| Compound | Case | expt. | Theory | Result |
|---|---|---|---|---|
| orthorhombic lanthanum tantalate | phosphorus-on-oxygen substitution (P_O) (site 1 of 4), P doping level: 6.25% | - | DFT-r2SCAN | a 4.184 angstrom; lattice parameter b 14.76 angstrom; unit-cell parameter c 5.537 angstrom; average distance from the dopant site to its 2 nearest neighbors 2.472 angstrom; ΔV_atom/V_atom 3.917 % |
| scheelite-type zirconium silicate | - | a = 4.738, c = 10.506 Å, density 5.19 g/cm³ (scheelite type) | DFT-PBE | a 4.772 angstrom; unit-cell parameter c 10.62 angstrom; density 5.035 g/cm³; mean distance to the closest neighbouring atom 1.748 angstrom; smallest interatomic separation 1.666 angstrom |